- Sc6Bi2P (space group P-62m, no. 189): GGA-PBEsol volume per atom 21.7 A^3/atom
- C20H10N4O2 (space group P-1, no. 2), at a pressure of 3 GPa: r2SCAN+D3(BJ) volume per atom 8.7 A^3/atom [experimental value: C20H10N4O2 (P-1) at ambient pressure: volume 10.30 Å³/atom (296 K, diffraction)]
- ordered Co2Si0.5Ge0.5 (space group Pmn2_1, no. 31): SevenNet-0 (machine-learned potential) volume per atom 11.2 A^3/atom
- B2Al5P7 (space group R3m, no. 160), at a pressure of 6 GPa: GGA-PBEsol volume per atom 16.9 A^3/atom
- Sc2RuNi (space group P4/mmm): HSE06 volume per atom 16.0 A^3/atom
- FeVAs2O8F2 (space group P-1, no. 2): GAM volume per atom 13.1 A^3/atom
- MgZrNi2Sb2 (space group R3m): GGA-PBEsol volume per atom 18.4 A^3/atom
- D022 NbPd3, +1.5% (110) biaxial strain: PET-OMAD-S (machine-learned potential) volume per atom 15.3 A^3/atom [experimental value: unstrained NbPd3 (I4/mmm): volume 15.01 Å³/atom (diffraction)]
- Hf3ZrO8 (space group Cm): HSE06 volume per atom 9.8 A^3/atom
- TlAgCdS2 (space group P2/c, no. 13): PET-MAD-S 1.6 (machine-learned potential) volume per atom 26.2 A^3/atom
- zinc-blende InP (space group F-43m): HSE06 volume per atom 25.7 A^3/atom [experimental value: volume 25.41 Å³/atom (diffraction)]
- Pb2CaNAs (space group P4/mmm): LDA volume per atom 22.4 A^3/atom